Calculated properties

Within r²SCAN+D3(BJ), Mg substituting for Al in InAlO3 (P63/mmc) (1 in 6) is found to have a net spin moment of the cell of 1 μB and a largest spin moment on one atom of 0.140 μB.
Within LDA, CdI2-type MgI2 (P-3m1) is found to have a volume of 32.6 Å³/atom. In experiments on MgI2 (P-3m1), the volume is 34.18 Å³/atom (150 K, diffraction).
Within vdW-DF, CaZnMn4Se8 (F-43m) (remark: not the ground state; doubtful: it includes the strain energy of another functional's geometry) is found to have a formation energy of -0.63 eV/atom.
A 2D sheet of CdI2-type HfS2 (thickness of 4 layers) was studied in PBE0@PBE, where its electron affinity equals 4.56 eV.
TaMnGe4(100) surface (C2/m) (12.4 Å thick film) was studied in GGA-PBEsol, where its mean distance to the nearest neighbour equals 2.596 Å, its distance between the film's outermost nuclei equals 10.98 Å and its shortest distance between two atoms equals 2.500 Å.
Within GGA-PBE, W2Mo5(110) surface (C2/m) (8.7 Å thick film) is found to have a surface energy of 3.10 J/m2.
Br_Te (next to 2 Be and 2 Hg) in BeHgZn2Te4 (Pmm2) (1 out of 16) was studied in PET-OMat-S (machine-learned potential), where its substitution energy equals -0.06 eV.
Cd_Al in B2 IrAl (1 out of 16) was studied in MACE-MPA-0 (machine-learned potential), where its substitution energy equals 2.72 eV.
CdZn4Te5(11-20) surface (R3m) (8.7 Å thick film) was studied in GGA-PBEsol, where its ionization potential equals 5.22 eV.
MoP2 (Cmc2_1) was studied in MACE-MPA-0 (machine-learned potential), where its volume equals 14.3 Å³/atom.
Within PBE+D3(BJ), Vac_Nb^{×} in NbWS2Se2 (P-6m2) (24-atom supercell) (remark: doubtful) is found to have a density of states within about 0.4 eV of the Fermi level of 0.233 states/eV per atom.
A thin (0001)-oriented layer of TaSi2 (thickness ~9 Å, Sn replacing the outermost Si atoms) was studied in GGA-PBEsol, where its work function equals 3.90 eV.
P substituting for S (next to 6 Mo) in TiMoCS (P-6m2) (25% P) was studied in GGA-PBE, where its density of states within about 0.4 eV of the Fermi level equals 0.499 states/eV per atom.
Within r²SCAN, Ni2SiGe(010) surface (Pmc2_1) (5.7 Å thick film) is found to have a work function of 4.37 eV.
The (001) surface of YO (Fm-3m) (14.5 Å film) was studied in LDA (remark: doubtful: it includes the strain energy of another functional's geometry), where its surface energy equals 1.19 J/m2.
Within GGA-PBEsol, ScInAlN3 (P3m1) is found to have a volume of 10.7 Å³/atom.
Within r²SCAN, a neutral As vacancy (next to 1 Al and 3 Ga) in GaAlNAs (P3m1) (32-atom cell, from the pure elements) (remark: doubtful: it includes the strain energy of another functional's geometry) is found to have a formation energy of 2.39 eV.
Within PBE+D3(BJ), Al8AsP7 (P3m1) is found to have a hole mass (harmonic mean over directions) of 0.412 m_e.
Within GGA-PBEsol, Vac_Se^{×} in Na2Li2TeSe (R3m) (24-atom supercell) is found to have a mean outward shift of the defect site's first shell of neighbours of 0.020 Å and a largest shift of a host atom of 0.436 Å.
Within GGA-PBE, Al_Zn in Mg3ZnO4 (P4/mmm) (1 out of 4) is found to have a substitution energy of -1.44 eV.
CsLuS2(11-20) surface (R-3m) (5.9 Å thick film) was studied in r²SCAN, where its mean distance to the nearest neighbour equals 2.830 Å, its distance between the film's outermost nuclei equals 5.102 Å and its shortest distance between two atoms equals 2.535 Å.
Within HSE06@PBE, Hg_Na in B1 NaF (1 out of 16) (remark: doubtful) is found to have a computed widest gap near the Fermi level of 3.629 eV. In experiments on undoped NaF (NaCl structure, Fm-3m), the band gap is 11.6 eV.
MoSi2C3 (Imm2) was studied in GGA-PBEsol, where its volume equals 11.2 Å³/atom.
Within HSE, SnGeSb2Te5(010) surface (Cm) (12.2 Å thick film) is found to have an electron affinity of 3.88 eV.